Computed values

formula, symmetry, system, functional, remark, result, observed
Li2Zn3Te4, "P-43m, No. 215", -, PBEsol, -, calculated density 5.116 g/cc; mean nearest-neighbour distance 2.662 angstrom; cell parameter a 6.161 angstrom; average distance d_avg from Li to the 4 nearest atoms 2.668 angstrom, -
Mo5As4, I4/m, "(110) surface, 20.3 Å film", PBEsol, -, mean nearest-neighbour distance 2.509 angstrom; film thickness measured between the outermost atomic centers 18.33 angstrom; shortest interatomic distance 2.453 angstrom, -
TiHfCN, "P4/mmm, No. 123", -, RPBE, -, DOS near E_F (about ±0.2 eV) 0.312 states/eV per atom; mean carrier speed at the Fermi energy 6.412 10⁵ m/s, -
rutile titanium dioxide, "P42/mnm, No. 136", "(110) surface plane, 16.2 Å thick", r²SCAN+rVV10, -, surface formation energy 1.01 J/m², "TiO2 (rutile, P42/mnm): mean surface energy = 2.2 J/m² (surface enthalpy)"
zinc telluride, -, "(10-10) slab, t ≈ 11 Å, outermost Te atoms replaced with S", PBE, -, mean nearest-neighbour distance 2.488 angstrom; thickness excluding van der Waals radii 8.149 angstrom; nearest-neighbour separation between a substitutional atom and the host film 2.247 angstrom, -
Ca2N, R-3m, "(11-20) surface, 9.0 Å film", PBE+D3(BJ), -, work function 2.34 eV, Ca2N (R-3m): work function = 3.5 eV (photoemission)
germanium diselenide, "I-42d, No. 122", "(110) surface plane, 10.7 Å thick", LDA, doubtful: it includes the strain energy of another functional's geometry, surface formation energy 0.64 J/m², -
VPtSi, "F-43m, No. 216", "(110) surface plane, 8.1 Å thick", PBEsol, -, magnetization M 0.31 μB/atom, -
TaNbAsP, "Imm2, No. 44", -, PBEsol, -, cell parameter a 3.345 angstrom; b-axis lattice constant 3.406 angstrom; lattice parameter c 11.44 angstrom, -
tungsten dioxide, "R3m, No. 160", "free-standing 2D crystal, 2-layer", HSE06@PBE, "doubtful: the step to a band edge, which was taken from another method's bands, may not hold here", computed electronic band gap 2.09 eV, -
In3Ga3S2Se4, Cm, -, SevenNet-l3i5+D3(BJ) (machine-learned potential), -, arithmetic mean of the Voigt and Reuss shear moduli 12.07 GPa; VRH Young's modulus 31.83 GPa; ν_VRH 0.318, -
ordered In0.8Al0.2As, "Cm, No. 8", "neutral arsenic on the indium site (As_In) (site 3 of 4), periodic cell with 30 atoms", PBEsol, doubtful, total spin magnetic moment of the cell 0.003 μB, -
HfSiC2, R3m, "(11-20) surface, 6.6 Å film", MACE-MPA-0+D3(BJ) (machine-learned potential), -, surface formation energy 1.42 J/m², -
FeCoO4, -, "copper atom occupying an iron lattice site (Cu_Fe) in a sheet, 1 in every 6 substituted", LDA, -, cell parameter a 2.766 angstrom; b-axis lattice constant 4.783 angstrom; thickness excluding van der Waals radii 1.894 angstrom; average distance from the dopant site to its 6 nearest neighbors 1.888 angstrom; ΔA_atom/A_atom 0.825 %, -
MgTiCo6C2, "P4/mmm, No. 123", "neutral carbon vacancy (V_C), periodic cell with 40 atoms", PBEsol, -, mean radial shift ⟨Δr⟩ of the defect's first neighbours (negative if inward) -0.059 angstrom; maximum host-atom displacement 0.180 angstrom, -
PtNiSi, F-43m, "(110) surface, 9.7 Å film", LDA, -, work function 5.19 eV, -
NiCu4, C2/m, -, MACE-MPA-0 (machine-learned potential), -, lowest zone-centre optic mode frequency (negative when imaginary) 128.4 cm-1, -
Zn4Se2TeS, "I-42m, No. 121", -, Stillinger-Weber (force field), -, "arithmetic mean of the Voigt and Reuss shear moduli 33.49 GPa; VRH Young's modulus 87.61 GPa; highest phonon frequency at q = 0 for the cell used in the calculation 419.3 cm-1; E_mix (ref. Zn2SeTe and Zn2SeS, both P-4m2) 6.957 meV per atom; ν_VRH 0.308; longitudinal acoustic velocity (polycrystalline average) 4.860 km/s", -
AlGa4AsSb4, "Cm, No. 8", -, LAK, -, computed electronic band gap 0.46 eV, -
Cs2PdI6, I4/mmm, "(100) surface, 13.3 Å film", PBEsol, -, surface formation energy 0.13 J/m², -
TaSbO4F2, I-42m, -, SevenNet-0 (machine-learned potential), -, V/N 15.1 Å³ per atom, -
epsilon-gallium selenide, -, -, PBE+D3(BJ), -, V/N 24.4 Å³ per atom, volume = 24.14 Å³/atom (diffraction)
ordered PbS0.4Se0.6, "C2/m, No. 12", "(110) surface plane, 12.3 Å thick", r²SCAN+rVV10, doubtful: it includes the strain energy of another functional's geometry, surface formation energy 0.52 J/m², -
ordered Zr0.25Ti0.75N, "Pm-3m, No. 221", -, LDA, -, DOS near E_F (about ±0.4 eV) 0.424 states/eV per atom, -
HfTiGa2As2, "C2, No. 5", "zirconium atom occupying a titanium lattice site (Zr_Ti), 1 in every 6 substituted", PBEsol, -, substitution energy -0.48 eV, -
Fe4Ni, "I4/mmm, No. 139", -, revPBE, -, magnetization M 2.26 μB/atom, Fe0.8Ni0.2 (alloy): saturation moment per atom = 2.22 μB
SbVSe4, "P-6m2, No. 187", "tungsten atom occupying a vanadium lattice site (W_V), at a (0001) biaxial strain of +2% (ordered structure's axes), site fraction 1/4", PBE, -, DOS near E_F (about ±0.4 eV) 0.534 states/eV per atom; spin polarization around the Fermi energy -13.45 %; maximum spin magnetic moment on a single atom 1.159 μB, -
CuInP2Se6, P-31c, "sheet, 1 layer", PBE+D3(BJ), -, E_vac − E_VBM 5.00 eV, -
ordered PbTe0.25Se0.75, "Pm-3m, No. 221", -, PBE, -, computed electronic band gap 0.30 eV, -
NbMoSe3Te, P3m1, -, LDA, -, V/N 21.4 Å³ per atom, -
ordered SnS0.5Se1.5, "Pm, No. 6", -, GLLB-SC, -, computed electronic band gap 1.20 eV, -
Sn3ZnO4, "Pmm2, No. 25", "free-standing 2D crystal, 1 monolayer", LAK, doubtful: it includes the strain energy of another functional's geometry, formation energy -1.38 eV/atom, -